{"formula": "Ni9Al3C", "sg": "P4/mmm", "case": "-1.2% biaxial strain in the (001) plane", "xc": "PET-OMat-S (machine-learned potential)", "volume per atom [Å^3/atom]": 10.9}
{"formula": "HfWCo", "sg": "Fmmm", "case": "-1.5% biaxial strain in the (100) plane", "xc": "CHGNet 0.3.0 (machine-learned potential)", "volume per atom [Å^3/atom]": 15.5}
{"formula": "MnFeCo2Ni4", "sg": "Pmm2", "xc": "MACE-MPA-0 (machine-learned potential)", "volume per atom [Å^3/atom]": 11.3}
{"formula": "TlPbI3", "sg": "Pm-3m", "xc": "PBE", "volume per atom [Å^3/atom]": 51.0, "experiment": "TlPbI3 (Cmcm): volume = 40.81 Å³/atom (diffraction)"}